Computed values

According to GGA-PBE, SnGeO4 in P21/c has a V/N of 11 Å3/atom. According to HSE06@PBE, the scheelite-type zirconium orthosilicate (001) surface (t_film = 10.6 Å) has a calculated band-gap energy of 6.1 eV. Measurements on bulk ZrSiO4 (I41/amd) find a band gap of 7.1 eV (estimate from synchrotron-excited luminescence spectra). According to r2SCAN meta-GGA, barium aluminum silicide (Ba3Al2Si2) in Immm has an average DOS within approximately ±0.4 eV of the Fermi level of 0.427 states/eV per atom. According to rev-vdW-DF2, a sheet of GeBi2Se2Te2 in R3m (1 layer) has an energy of cleavage of 0.4 J/m². At the PBE+D3(BJ) level, Cd2Mg8S8TeSe in Pm (remark: doubtful: it includes the strain energy of another functional's geometry) shows an E_f of -1.2 eV atom⁻¹. According to HSEsol, scandium aluminum indium nitride (Sc3AlInN5) in P2/m has a calculated band-gap energy of 2.0 eV. At the DFT-LDA level, a thin (110)-oriented layer of scandium aluminum nitride (ScAlN2) (roughly 8 Å in thickness, corresponding to a {100} face of the cubic parent) shows a cell parameter a of 4.258 Å, a b-axis lattice constant of 4.276 Å, an average nearest-neighbor distance of 2.050 Å and a height difference Δz between the highest and lowest atoms of 6.517 Å. According to GGA-PBE, a neutral Br interstitial in KNaBr2F8 in I422 (24-atom cell, from the pure elements) has an E_f of 1.4 eV. According to PET-OMat-S (machine-learned potential), Ba4Se3S in Pm-3m has an isotropic aggregate VS of 2.151 km s⁻¹ and a ΘD (elastic) of 214.5 K. At the r2SCAN+rVV10 level, a Pb dopant on an Al site (Pb_Al) in C15 CaAl2 (1 out of 32) shows an energy of substitution of 0.2 eV. According to r2SCAN+rVV10, the aluminum antimonide (110) surface (t_film = 13.1 Å) has a calculated band-gap energy of 0.8 eV. When bulk AlSb (sphalerite, F-43m) is measured, the band gap is 1.58 eV (300 K, indirect). At the DFT-LDA level, a (001) film of TiSi (about 10 Å thick, with C for the outermost Si) shows a vacuum work function of 3.4 eV. At the PBE+D3 level, neutral antisite Te on the Cd sublattice (Te_Cd) in MgCd2STe2 in I-4m2 (30-atom supercell) shows a net spin magnetic moment per cell of 1.987 μB and a maximum local spin moment of 0.476 μB. At the GGA-PBEsol level, NaCl-type tin(II) selenide shows an E_f of -0.4 eV atom⁻¹. When SnSe (Pnma) is measured, the formation enthalpy is -92 kJ/mol (298 K). At the GGA-PBEsol level, a W dopant on a Ti site (W_Ti) in hexagonal titanium diboride (1 out of 8) shows an energy of substitution of 2.2 eV. At the PBE+D3 level, a sheet of InGaSeTe in R3m (2 layers) (remark: doubtful: the gap is so narrow that the bands may be inverted) shows an electron effective mass m* of 0.13 m_0. At the DFT-LDA level, neutral antisite C on the W sublattice (C_W) (site 2 of 2) in WSiC2 in P3m1 (pure-element reservoirs, 32-atom supercell) (remark: doubtful: it includes the strain energy of another functional's geometry) shows an E_f of 2.5 eV. According to DFT-LDA, the MoPt2-type VPt2 (010) surface in Immm (t_film = 5.7 Å) has an average DOS within approximately ±0.2 eV of the Fermi level of 1.552 states/eV per atom. According to GGA-PBE, intermetallic AuSn2 in Pbca has a cell parameter a of 7.051 Å, a b-axis lattice constant of 7.161 Å and a unit-cell edge length c of 12.12 Å. As measured, it has a = 6.86 Å (oP24, on the paper's own axes). At the GGA-PBE level, the calcium nitride fluoride (11-20) surface in R-3m (t_film = 7.1 Å) shows an EA of 2.0 eV. According to GGA-PBEsol, the (11-20) surface of GaAlN2 in P3m1 (9.4 Å film) has a valence band maximum below the vacuum level of 5.9 eV. According to r2SCAN meta-GGA, the intermetallic IrCu2Al3 (100) surface in Cmmm (t_film = 6.3 Å) (remark: doubtful: it includes the strain energy of another functional's geometry) has an E_surf of 1.3 J/m². At the GGA-PBE level, a neutral P-on-As antisite in Al2PAs in Cm (under -3.6% of biaxial strain in the (11-20) plane ({110} on the underlying cubic axes), 36-atom cell) shows a calculated largest energy gap near the Fermi level of 0.812 eV and a calculated gap between the highest occupied and lowest unoccupied levels of 0.812 eV. According to GGA-PBEsol, a Ni dopant on a Cu site (Ni_Cu) in indium copper oxide (InCu3O2) in R-3m (1 out of 12) has an average DOS within approximately ±0.4 eV of the Fermi level of 0.215 states/eV per atom.